Compound; Space group; System; Functional; Remark; Formation energy per atom [eV atom⁻¹]; experimental value
Cu2NiAl; Pmm2; -; DFT-r2SCAN; -; -0.2; -
GeSi5; Cmc21; -; PET-OMAD-S (machine-learned potential); -; 0.1; -
Sc2MgO; R-3m; -; DFT-r2SCAN; -; -1.6; -
Mg2AuAg; Fm-3m; started as I4/mmm; OFR2; -; -0.4; -
Al2SSe2; Imm2; -; PBEsol+D3; -; -1.0; -
ZnNiPtAg; I-4m2; -; DFT-r2SCAN; -; -0.1; -
ZnLiBa4; P4/mmm; -; optPBE-vdW; -; -0.1; -
NbTa2VC2; Pm; -; rev-vdW-DF2; doubtful: it includes the strain energy of another functional's geometry; -0.5; -
Zn2OS; Cm; -; SevenNet-l3i5 (machine-learned potential); -; -1.0; -
PbAg2BeSe4; I-4; -; AM05; -; -0.3; -
Nb2LaBaO6; P4/mmm; -; DFT-r2SCAN; -; -3.1; -
Cu3C; R-3c; -; r2SCAN+rVV10; -; 0.6; -
ordered Cd0.125Hg0.5Zn0.375S; R3m; -; DFT-HSE06; -; -0.6; -
AlPtNb6; Pm-3; -; DFT (LDA); -; -0.3; -
Al2CaS4; R-3m; -; HSE06+D3(BJ); -; -1.6; -
CuAu2Ag6Sn3; C2/m; -; DFT-PBEsol; -; 0.0; -
ZnAgAsO4; I-4; -; PBEsol+D3; doubtful: it includes the strain energy of another functional's geometry; -1.0; -
Cu2YSi2; I4/mmm; -; DFT-PBEsol; -; -0.7; -
Hf2CO; I4_1/amd; -; LAK; -; -1.8; -
NiNbGe; P6_3mc; -; DFT-r2SCAN; -; -0.4; -
ordered Rb0.5K0.5ZnP; P-3m1; -; DFT-r2SCAN; -; -0.6; -
AlWS4; Cmmm; -; SevenNet-l3i5 (machine-learned potential); -; -0.5; -
ordered Pt5Sn0.5Ge0.5; P-1; -; DFT (LDA); doubtful: it includes the strain energy of another functional's geometry; -0.2; -
Nb5Pd; Cmmm; -; DFT-HSE06; -; -0.1; -
ordered Mg0.2Cd0.2Zn0.6S; R3m; -; MACE-MPA-0 (machine-learned potential); -; -0.9; -
AlAgSeTe; I2_12_12_1; -; PET-OMat-S (machine-learned potential); -; -0.5; -
ordered Mg0.5Hg0.5Se; P3m1; -; DFT-PBEsol; -; -0.7; -
ZrSrO3; R-3c; -; r2SCAN+D3(BJ); -; -3.6; ZrSrO3 (orthorhombic perovskite, Pnma): formation enthalpy = -1768 kJ/mol (powder, 298.15 K, emf third-law analysis combined with binary oxide data)
CaPb3Te4; Cmmm; -; DFT-r2SCAN; -; -0.9; -
ordered In0.25Ga0.75P0.5Sb0.5; P-4m2; -; DFT (LDA); -; -0.2; -
ordered Sr1.5Ca2.5RuN4; P1; -; DFT-r2SCAN; -; -0.7; -
ordered Ca2N2Se0.5S0.5; C2; -; DFT-r2SCAN; -; -1.2; -